Task: estimate the DFT-r2SCAN result for the (170) surface of TiWB3 (space group Cmcm).
Answer: work function φ 4.63 eV

Task: estimate the DFT-r2SCAN result for the (001) surface of Ti2Pd2Pt (space group Cmcm).
Answer: work function φ 4.31 eV

Task: estimate the DFT-r2SCAN result for AlGe₂Se₃Zr₃ (space group Pmmn).
Answer: net spin moment 0.00 μB/atom

Task: estimate the HSE06 with spin-orbit coupling where it matters, averaged at 300 K, over all directions result for Cl₃GeH₄N (space group Pna2₁) (carriers: holes).
Answer: avg. m_h* at the HSE06 level 0.68 m0

Task: estimate the r2SCAN+rVV10 result for Ag₂CdGeS₄ (space group Pna2₁).
Answer: compression modulus 62 GPa

Q: What does DFT-r2SCAN give for BiGd₃O₃ (space group C2/m)?
A: The ρ_calc is 8.81 g/cm3, the ΔE vs. competing phases is 8 meV atom⁻¹ and the cohesion energy is 6.23 eV/atom.

Task: estimate the DD-r2SCANH with spin-orbit coupling result for Ga₂O₃ (gallium oxide) (space group P3̄m1).
Answer: theoretical E_g 3.04 eV
As measured, Ga2O3 (beta, monoclinic, C2/m) has a band gap of 4.6 eV (powder, 300 K, diffuse reflectance).

Task: estimate the r2SCAN+rVV10 result for In (indium) (space group Pmmm).
Answer: volume per atom 26.3 Å³ per atom
When In (I4/mmm) is measured, the volume is 26.02 Å³/atom (diffraction).

Task: estimate the DFT-r2SCAN result for ScGe (scandium monogermanide) (space group Cmcm).
Answer: volume per atom 20.3 Å³ per atom

Q: What does r2SCAN+rVV10 give for BiCl₃O₃Sc₂ (space group P31m)?
A: The volume per atom is 18.1 Å³ per atom.

Q: What does r2SCAN+rVV10 give for NaBa2PI2 (space group P-3m1)?
A: The G is 14 GPa and the elastic modulus (E) is 36 GPa.

Task: estimate the DFT-HSE06 result for ordered Ru₂Ge₀.₅Si₂.₅ (space group Pca2₁).
Answer: formation enthalpy -0.74 eV/atom

Q: What does DFT-r2SCAN give for PdPtSe₂ (space group P4₂/m)?
A: The G is 32 GPa and the elastic modulus (E) is 87 GPa.

Q: What does r2SCAN+rVV10 give for Cs7CaTe5F23 (space group P-1)?
A: The net spin moment is 0.00 μB/atom.

Q: What does DFT-r2SCAN give for the (100) surface of ZnSc3Ga5TiO15 (space group C2/m)?
A: The H₂O adsorption energy is -0.70 eV.

Q: What does r2SCAN+U give for Cs₃GaNb₄O₂₄W₄ (space group P1)?
A: The ρ_calc is 5.72 g/cm3.